Computed values

r2SCAN meta-GGA gives WMoB₂ (I4₁md) a cell volume per atom of 10.3 Å3/atom.
r2SCAN+rVV10 predicts that rocksalt yttrium monoselenide (Fm3̄m) has a cell volume per atom of 23.6 Å3/atom. In experiments on it, the volume is 23.76 Å³/atom (diffraction).
HSE06 hybrid DFT predicts that H-lanthanum borate (P2₁/m) has a theoretical VBM–CBM gap of 6.26 eV.
r2SCAN meta-GGA gives Ba₂Bi₂O₂Se₃ (C2/m) a cell volume per atom of 27.0 Å3/atom. Measurements on Ba2Bi2O2Se3 (P21/c) find a volume of 26.45 Å³/atom (295 K, diffraction).
r2SCAN meta-GGA predicts that Ti3OsIr2Ga3 (P-62m) has a magnetic moment of 0.00 μB/atom.
r2SCAN meta-GGA gives B2 LaTl a magnetic moment of 0.00 μB/atom.
r2SCAN meta-GGA predicts that LiZn₃ (Imm2) has a magnetic moment of 0.00 μB/atom.
r2SCAN+rVV10 predicts that Tl₂BiBr₅ (Pnma) has a cell volume per atom of 31.4 Å3/atom.